Computed values

In7Te10 in R32, rhombohedral by r²SCAN with spin-orbit coupling -> spin splitting at the conduction edge in r2SCAN 6 meV, linear coefficient of the conduction edge's spin splitting in r2SCAN 0.31 eV Å, share of Rashba's pattern in the conduction edge's spins in r2SCAN 0.00 %, share of the conduction edge's spins on one axis in r2SCAN 100 %, overall share of the conduction edge's spins on one axis in r2SCAN 100 %, valley splitting of the valence edge in r2SCAN 0.000 meV
Ag2HgSiTe2Se2 in C2 by r²SCAN+rVV10 -> shear modulus 12 GPa, Young's modulus 32 GPa
Ag2SnTe2S in Cmc21 by r²SCAN+rVV10 -> shear modulus 12 GPa, Young's modulus 33 GPa
Hf4CN in I4_1md, tetragonal, spin-unpolarized by r²SCAN -> volume 15.8 Å³/atom
BeAlB(1 1 1) surface in F-43m, cubic by RPBE -> adsorption energy of H by RPBE -0.46 eV
Ga3Sb(NO2)4(NO3)16 in I-4 by a fit to the RPA's screening (on r²SCAN's bands) -> inverse range of the screening 1.34 Å⁻¹
InGeSe in R-3m, rhombohedral by QSGW with the vertex -> band gap by QSGW with the vertex 1.08 eV, least direct gap by QSGW with the vertex 1.08 eV
P4O6 (phosphorus(III) oxide) in I-43m, cubic, (4 1 1) slab by r²SCAN+rVV10 -> surface energy 0.07 J/m2
O3-type sodium chromium oxide by r²SCAN+U -> formation energy -2.27 eV/atom; vs measured: formation enthalpy = -876.5 kJ/mol (hexagonal, 298 K)
zinc-blende ZnTe by HSE06 -> complexity factor of the holes in HSE06 2.0, hole mass in HSE06, in the lightest direction 0.45 mₑ, hole mass in HSE06, in the heaviest direction 0.45 mₑ, least vertical distance from the holes' band to the next, near its edge, in HSE06 0.00 eV, assured complexity factor of the holes in HSE06 2.0, assured density-of-states mass of the holes in HSE06 0.72 mₑ
Mg8Sn8Sb15N in C2 by HSEsol -> net magnetic moment 0.00 μB/atom
Ca2Sb2O7 (calcium pyroantimonate) in Imma, orthorhombic by HSE06 -> net magnetic moment 0.00 μB/atom
kusachiite (bismuth cuprate), (1 0 0) slab by RPBE (remark: relaxed again to a volume 9% larger than its try's) -> adsorption energy of Cl by RPBE -0.54 eV
SrCu2Sb2 in P4/nmm, tetragonal by HSE06 with spin-orbit coupling -> computed band gap 0.00 eV; vs measured: band gap = 0 eV (a metal, no gap)
Li7Ti11O24 in C2/m, monoclinic by r²SCAN -> largest atomic moment 0.34 μB, magnetisation 0.00 T, size of the spin polarisation at Fermi level 4 %
Au (gold) in Im-3m, cubic, (2 1 1) slab by BEEF-vdW, on RPBE's structures -> adsorption energy of COOH by BEEF-vdW 0.01 eV, adsorption energy of COOH less that of HCOO by BEEF-vdW 0.37 eV, adsorption energy of HCOO by BEEF-vdW -0.36 eV
Pt32B in P-43m, cubic, spin-unpolarized by r²SCAN -> formation energy 0.02 eV/atom
Pd8SnSe15O40 in P1 by HSE06+D3 -> formation energy -0.65 eV/atom
Li2ZnGe in F-43m, cubic by r²SCAN+rVV10 -> volume 14.0 Å³/atom; vs measured: volume = 14.28 Å³/atom (diffraction)
MgCdO2 in R-3m by HSE06 -> computed least direct gap 3.48 eV
SrAu2O4(1 2 1) surface in I4_1/a, tetragonal by r²SCAN -> surface energy 1.33 J/m2
AgCdInS3 in C222_1, orthorhombic by HSE06+D3 -> net magnetic moment 0.00 μB/atom
SrBiFeTiO6 in R3, rhombohedral by HSE06 -> computed least direct gap 3.67 eV
delafossite YCuO2 in R-3m, rhombohedral by TASK -> computed excess of the least direct gap over the band gap in TASK 0.08 eV
Hg3SeS2 in Cc by HSE06 -> computed least direct gap 0.17 eV, computed band gap with spin-orbit coupling 0.14 eV
V6AuAl in Pm-3, cubic by r²SCAN -> formation energy -0.16 eV/atom
YAuO2 in R-3m, rhombohedral by r²SCAN -> density 8.00 g/cm³, energy above competing phases 60 meV/atom, cohesive energy 5.75 eV/atom
Hf5Zr2N2 in C2/m, monoclinic by r²SCAN -> density 11.20 g/cm³, energy above competing phases 99 meV/atom, cohesive energy 6.70 eV/atom, states at Fermi level 0.86 per eV per atom
Cd2SnGeP4 in I-4, tetragonal by HSE06 -> volume 24.0 Å³/atom
LuCu4Rh3(SO4)8 in C2/m by HSE06 -> computed band gap 1.85 eV
ZrCoGa in P-62m by r²SCAN, from the Fermi surface -> mean plasma frequency 2.49 eV
TlGeI3 in Pnma, orthorhombic, neutral Ge vacancy, Ge-rich growth conditions by r²SCAN+rVV10 -> formation energy 1.59 eV